Calculated properties

r2SCAN+D4 predicts that HgI [I4/mmm, no. 139] has a calculated band gap of 1.88 eV. In the lab, it shows a band gap of 2.37 eV (at 300 K, by optical absorption, on a single crystal).

r²SCAN gives CuMn2NaAs2 [P4/nmm, no. 129] a volume of 18.5 Å³ per atom.

r²SCAN gives MnLiTe2 [P3_121, no. 152] an energy of formation of -0.68 eV per atom.

r2SCAN+U+rVV10 gives Mn2PbO4 [P2_1/m, no. 11] a density of 6.76 g/cm³ and an energy above competing phases of 51 meV/atom.

GGA-PBE predicts that LuAsO4 [Cmcm] has a density of 5.96 g/cm³, an energy above competing phases of 68 meV/atom and a cohesive energy of 5.52 eV/atom.

r²SCAN predicts that VMg4O5 [I4/m, no. 87] has a density of 4.01 g/cm³, an energy above competing phases of 21 meV/atom and a cohesive energy of 5.38 eV/atom.

r²SCAN gives Co4S5 [I-4, no. 82] an energy of formation of -0.35 eV per atom.

GGA-PBE gives LiMnVF6 [P-31c] a largest atomic moment of 4.22 μB and a magnetisation of 0.33 T.

r²SCAN predicts that Au2Y [Imma, no. 74] has an energy of formation of -0.83 eV per atom. As measured, Au2Y (I4/mmm) has a formation enthalpy of -253.8 kJ/mol (high-temperature direct synthesis calorimetry).

r2SCAN+rVV10 gives MnHgAgI5 [P2_1, no. 4] a density of 5.84 g/cm³, an energy above competing phases of 74 meV/atom and a cohesive energy of 2.25 eV/atom.

r²SCAN gives CsRhF7 [R3] an energy of formation of -1.79 eV per atom.

r²SCAN gives SmZnThN3 [R3m] a volume of 17.6 Å³ per atom.

GGA-PBE gives Ga5Ce3 [Cmcm, no. 63] a volume of 22.7 Å³ per atom.

r2SCAN+U gives Co2Cs5F12 [Cmmm, no. 65] (remark: the magnetic order is undecided) a largest atomic moment of 0.91 μB, a magnetisation of 0.03 T and a lead of parallel spins over the best other order of 0.0 meV per magnetic atom.

r²SCAN gives SnSrK2I6 [R3, no. 146] a density of 3.64 g/cm³, an energy above competing phases of 15 meV/atom and a cohesive energy of 2.85 eV/atom.

r2SCAN+U predicts that NiGaO5As [C2/c, no. 15] has an energy of formation of -1.62 eV per atom.

G0W0 with the Bethe-Salpeter equation (from r2SCAN) gives Rb2O2 [Immm, no. 71] a calculated optical gap by G0W0 and the Bethe-Salpeter equation of 3.40 eV, an energy of the lowest direct exciton by G0W0 and the Bethe-Salpeter equation of 3.44 eV and a calculated binding energy of the exciton that the optical gap counts of 1.09 eV.

r2SCAN+rVV10 predicts that Zn2HgCl6 [C2/m, no. 12] has a volume of 22.9 Å³ per atom.

PBE against the same mixture predicts that RhLi7 [Pmna, no. 53] (compare: mixture) has an energy in PBE above the mixture of its competing phases of 17 meV per atom.

HSE gives Rb3KAu2Sb2 [Pm] a calculated least direct gap of 1.60 eV.

r2SCAN linear response gives MnCoSi [P4/nmm] (transition: Néel) a Curie-Weiss temperature by linear response of 346 K and a magnon bandwidth by linear response of 750 meV.

r²SCAN gives Ta2HfB7 [C2/m, no. 12] a calculated band gap of 0.00 eV.

r²SCAN gives monazite-type CaSO4 an electronic permittivity by r2SCAN of 2.72. In the lab, CaSO4 (anhydrite, Cmcm) shows an electronic permittivity of 2.5 (polycrystal, at optical frequencies).

r²SCAN gives ordered Na0.5Li0.5VO3 [C2, no. 5] (ISPIN = 1) a volume of 12.9 Å³ per atom. In the lab, Na0.5Li0.5VO3 (C2/c) shows a volume of 13.27 Å³/atom (diffraction).